alpha-tellurium dioxide, +2% strain along [001], no Poisson relaxation by DD-r²SCANH -> computed smallest direct gap 4.839 eV; vs experimental value: unstrained TeO2 (alpha-TeO2 (paratellurite), P41212): smallest direct gap = 3.79 eV (powder, diffuse reflectance spectroscopy)